Ti2Ru3RhAl2 (I-4m2) / vdW-DF3-opt1 / density of states within about 0.2 eV of the Fermi level 0.480 states/eV per atom
PbCd2SeTe2 (Cm), -1.5% uniaxial strain along [010] / DFT-PBEsol (remark: without LO-TO splitting) / highest zone-center phonon frequency 182 cm-1
Rh6CuNiAl4 (I4/mmm) / DFT-r2SCAN / density 9.024 g/cm³ / mean distance to the nearest neighbour 2.546 Å / lattice constant a 4.197 Å / lattice constant c 17.71 Å / mean distance from Cu to its 14 nearest neighbours 2.729 Å / mean distance from Ni to its 14 nearest neighbours 2.732 Å
CsInI2 (R-3m) / DFT (LDA) / hole mass (harmonic mean over directions) 1.059 m_e / shear modulus (Hill average) 6.38 GPa / Young's modulus (Hill average) 17.06 GPa / elastic constant C11 25.67 GPa / elastic constant C12 9.94 GPa
TiIrRhPb (I-4m2) / DFT-PBEsol / formation energy -0.3 eV/atom
Pb4SnS5 (I4/mmm) / DFT-HSE06 / formation energy -0.5 eV/atom
Al3GaS4Te2 (Cm) / WC / volume 25 Å³/atom
PtNiGeSi (Pmm2), under an applied pressure of 7.5 GPa / DFT-r2SCAN / lattice constant a 3.307 Å / lattice constant b 3.333 Å / lattice constant c 4.827 Å / density 11.06 g/cm³ / mean distance to the nearest neighbour 2.331 Å / shortest distance from Pt to its first shell of neighbours 2.346 Å
BeZn7S5Se3 (P3m1) / r2SCAN+rVV10 / hole mass (harmonic mean over directions) 0.440 m_e
Ca3SnSe4 (P4/mmm), biaxially strained by -0.8% in the (001) plane / TASK / calculated smallest direct gap 0.887 eV
MgHg2Be3S6 (Cm) / DFT-r2SCAN / mean distance from Be to its 4 nearest neighbours 2.148 Å
W2SiGe (Cmmm), keeping the Ti2SiGe lattice / DFT (LDA) / density of states within about 0.2 eV of the Fermi level 0.763 states/eV per atom / mean Fermi velocity 5.460 10⁵ m/s
AgCu5 (Pmmm) / MACE-MPA-0 (machine-learned potential) / lowest optical phonon at the zone centre (negative if imaginary) 74.13 cm⁻¹
In7N2P4As (R3m), ε_[11-20] = -2.25%, uniaxial / GFN1-xTB (tight binding) / energy relative to the unstrained cell 2.343 meV/atom / uniaxial stress, positive in tension -1.342 GPa
MgHfP2 (R-3m) / DFT-PBEsol / calculated band gap 0.0 eV
CuInO2 (copper indium oxide) (Pna21) / DFT-PBEsol / volume 14 Å³/atom; vs experimental value: CuInO2 (R-3m): volume = 13.60 Å³/atom (diffraction)
HfTi2 (P-6m2) / vdW-DF3-opt1 / volume 18 Å³/atom
CuIn3P2S2 (P-4m2) / r2SCAN+SOC / calculated band gap 0.3 eV
In5AlN3P3 (P3m1), shear strain of +1.8% between the [0001] and [1-100] directions / DFT-r2SCAN / lowest optical phonon at the zone centre (negative if imaginary) 35.57 cm⁻¹
Ti3In (Pm-3m) / vdW-DF / calculated band gap 0.0 eV
Nb3Te2 (I4/mmm), biaxially strained by -1% in the (001) plane / DFT (LDA) / density of states within about 0.2 eV of the Fermi level 0.489 states/eV per atom
MoPdGe (P-62m) / MACE-MPA-0 (machine-learned potential) (remark: doubtful: it relaxed to a cell whose proportions differ from the given one's by over 8%) / shear modulus (Hill average) 65.07 GPa / Young's modulus (Hill average) 176.2 GPa / elastic constant C11 290.3 GPa / elastic constant C12 152.6 GPa / elastic constant C13 183.1 GPa / elastic constant C33 207.8 GPa
NbPtCu4 (F-43m) / DFT-HSE06 / bulk modulus 192 GPa
GaSb (gallium antimonide) (Fm-3m) / DFT-PBEsol / formation energy 0.0 eV/atom; vs experimental value: GaSb (F-43m): formation enthalpy = -41.8 kJ/mol (298 K)